First-principles data

r²SCAN+U predicts that Fe2V4O13 (space group P2_1/c) has a mean atomic volume of 14.8 A^3/atom. As measured, Fe2V4O13 (P21/c) has a volume of 14.63 Å³/atom (153 K, diffraction). r2SCAN meta-GGA gives Sc8RuZn2 (space group C2/m) a mean atomic volume of 20.9 A^3/atom.